Within LDA, Ag3Cu in P-6m2 is found to have a B0 of 149 GPa.

Al2GaSc3N6 in P3m1 was studied in r²SCAN+SOC, where its volume equals 12.5 Å3/atom.

Within PET-MAD-S 1.6 (machine-learned potential), Al8PAs3Sb4 in R3m is found to have a G_Hill of 34.23 GPa, a VRH Young's modulus of 86.12 GPa, an elastic stiffness coefficient c11 of 108.2 GPa, an elastic stiffness coefficient c12 of 36.73 GPa, an elastic stiffness coefficient c13 of 29.83 GPa and an elastic stiffness coefficient c33 of 124.6 GPa.

AlMgBa in I4/mmm was studied in HSE06, where its B0 equals 25 GPa.

Within r²SCAN, MgLiP in P6_3mc is found to have a volume of 17.9 Å3/atom.

Within r²SCAN, AgSr2O2Br in R-3m (remark: without LO-TO splitting) is found to have an ω_max(Γ) of 537 cm⁻¹.

Within PBEsol+DMFT, NiRh2LaB in P4/mmm is found to have a max. long-lived d moment (PM state) of 0.038 μ_B, a max. instantaneous d moment of 1.205 μ_B and a QP mass enhancement of 1.124.

Within GGA-PBEsol, Sr2ZnO2ClBr in I4mm is found to have an enthalpy of formation of -2.29 eV/atom.

Within r²SCAN+D3(BJ), Mg2AsPS6 in R3 is found to have a volume of 20.9 Å3/atom.

Within GGA-PBEsol, Cd4BeMgSe2Te4 in C2 is found to have a minimum optical phonon frequency ω_min at the Γ point (imaginary modes negative) of 34.32 cm⁻¹.

ordered Ti0.5Zr0.5Cu in P4mm (in the HfZrCu2 lattice) was studied in GGA-PBEsol, where its minimum optical phonon frequency ω_min at the Γ point (imaginary modes negative) equals 137.8 cm⁻¹.

Zr2HfSc3P6 in C2/m was studied in r²SCAN, where its volume equals 18.5 Å3/atom.

GaCl2I in C2/m (at 3 GPa) was studied in DD-RSH-CAM, where its calculated electronic band gap equals 5.26 eV.

Within mBEEF, AlGa2N3 in I-4m2 ((110) in-plane biaxial strain of -0.75%) is found to have a strain energy of 1.034 meV per atom and a mean in-plane normal stress in the tension-positive convention of -2.290 GPa.

ZnReO3 in R-3 was studied in AM05, where its effective mass of electrons equals 1.34 mₑ.

Within r²SCAN+rVV10, TaCuRhZn in I-4m2 is found to have an enthalpy of formation of -0.22 eV/atom.

Within HISS, Zn6CdS7 in R3m is found to have a calculated lowest direct bandgap of 3.315 eV.

Ti2NiAg in Fm-3m (on the lattice of Sc2NiAg) was studied in PBEsol+SOC, where its calculated electronic band gap equals 0.00 eV.

SnMgAsSb in R3m was studied in r²SCAN (remark: without LO-TO splitting), where its ω_max(Γ) equals 303 cm⁻¹.

Within HISS, chalcopyrite InLiS2 is found to have a calculated lowest direct bandgap of 3.759 eV. Measurements on InLiS2 (Pna21) find a band gap of 3.6 eV.

Within PBEsol+D3, GaAgRbF5 in Pmmm is found to have an enthalpy of formation of -2.26 eV/atom.

Na2GeMoN4 in I-4 (under uniaxial strain of -0.8% in the [001] direction) was studied in GGA-PBEsol, where its calculated electronic band gap equals 1.73 eV.

Ca2Sr2RbCs3As4 in Fmm2 was studied in SevenNet-l3i5 (machine-learned potential), where its volume equals 40.2 Å3/atom.

Within HSE06, B2NP in P-4m2 (under uniaxial strain of -1% in the [001] direction) is found to have a calculated electronic band gap of 1.43 eV.

Within OFR2, SrSi2 in P-3m1 is found to have an enthalpy of formation of -0.41 eV/atom. Experiment gives SrSi2 (I41/amd) a formation enthalpy of -120.9 kJ/mol (298 K, Knudsen effusion mass spectrometry and weight loss).

Nb3Mo3CuAl in R3 was studied in r²SCAN+SOC, where its volume equals 15.9 Å3/atom.

D022 Ni3Ta in I4/mmm ((001) in-plane biaxial strain of -1.2%) was studied in PET-OMat-S (machine-learned potential), where its minimum optical phonon frequency ω_min at the Γ point (imaginary modes negative) equals 153.8 cm⁻¹.

Within PET-OMat-S (machine-learned potential), ordered Ti0.2Zr0.8 in R-3m is found to have a minimum optical phonon frequency ω_min at the Γ point (imaginary modes negative) of -96.97 cm⁻¹.

CN in Pnnm ((010) in-plane biaxial strain of -4.5%) was studied in PET-OMat-S (machine-learned potential), where its volume equals 5.9 Å3/atom.

Ni7Zn in Fm-3m was studied in r²SCAN, where its calculated electronic band gap equals 0.00 eV.

AlPtLaSi2 in I4mm was studied in r²SCAN, where its volume equals 19.1 Å3/atom.

Within GGA-PBEsol, greenockite (CdS) (+2.25% shear, axes [0001] and [1-100]) (remark: without LO-TO splitting) is found to have an ω_max(Γ) of 296 cm⁻¹. As measured, CdS (F-43m) has a highest zone-centre phonon of 246 cm⁻¹ (film, 4.1 nm, 100 K, in situ resonant Raman).